Compound & Symmetry & Case & measured & Functional & Volume [Å³/atom] \\
\hline
SnGePb4 & #8 & uniaxial [010] strain of -1% & - & PET-OMAD-S (machine-learned potential) & 37 \\
TlNaCsPO4 & #82 & - & - & MACE-MPA-0 (machine-learned potential) & 18 \\
Mn2Ge & P63/mmc & spins ferromagnetic & - & BEEF-vdW & 13 \\
Mn2LaBaS5 & #123 & - & - & PET-OMat-S (machine-learned potential) & 23 \\
HgPb4SeTe4 & #139 & - & - & SCAN+rVV10 & 32 \\
Sc4PdPt2Ga & R-3m & -1.5% uniaxial strain along [0001] & - & HSE06 & 18 \\
Na3KI4 & #65 & - & - & r²SCAN-L & 36 \\
NiPd2RuSi4 & #6 & uniaxial [010] strain of +1% & - & PET-MAD-S 1.6 (machine-learned potential) & 14 \\
CH4N2S & #113 & - & - & LDA & 11 \\
NiCaSi2 & #166 & - & - & PBEsol & 17 \\
MoNb2O6 & #162 & P-31m-ordered, unlike-pair fraction 67% & - & PBEsol & 11 \\
PbPdBr6 & #166 & - & - & rev-vdW-DF2 & 32 \\
HfSi2 & #180 & - & HfSi2 (Cmcm): volume = 16.23 Å³/atom (diffraction) & PET-OMAD-S (machine-learned potential) & 16 \\
RbHSe & #11 & - & - & BEEF-vdW & 32 \\
SnCuAu2 & #123 & - & - & PET-OMat-S (machine-learned potential) & 18 \\
TaSnS2Te2 & #156 & - & - & rev-vdW-DF2 & 25 \\
In3Ga4N7 & #160 & - & - & r2SCAN & 13 \\
Ti2Pt3 & Cmcm & - & - & r2SCAN & 16 \\
Nb2WMo4 & Fmm2 & at 2 GPa & - & PET-OMat-S (machine-learned potential) & 16 \\
USSe & #62 & uniaxial [100] strain of +0.5% & - & r2SCAN & 22 \\
ScAsSb & #129 & - & - & HSE12s+SOC & 23 \\
TiNiPtCu & Pmmm & at 6 GPa & - & HSE06 & 13 \\
Co3Fe2 & #166 & - & - & PET-OMat-S (machine-learned potential) & 11 \\
TiHfAs & #189 & - & - & r2SCAN & 17 \\
Bi4Pt4Zr2Hf & #42 & - & - & PBEsol & 24 \\
Sn2VSe6 & #12 & uniaxial [010] strain of +2% & - & rev-vdW-DF2 & 24 \\
MoW4TaN6 & #187 & +1.5% isotropic strain within the (11-20) plane & - & r2SCAN & 11 \\
rutile VO2 & P42/mnm & -1.5% uniaxial strain along [110] & unstrained VO2 (P42/mnm): volume = 9.77 Å³/atom (diffraction) & PBEsol & 10 \\
Ti7Te & #225 & at 6 GPa & - & PBEsol & 16 \\
HgPb5Se3Te3 & #156 & - & - & PBEsol & 30 \\
Ga2Sr3As4 & #15 & -0.8% isotropic strain within the (100) plane & - & PET-OMAD-S+D3(BJ) (machine-learned potential) & 25 \\
CdI2-type HfTe2 & - & -1.2% isotropic strain within the (0001) plane & - & r²SCAN+D3(BJ) & 30 \\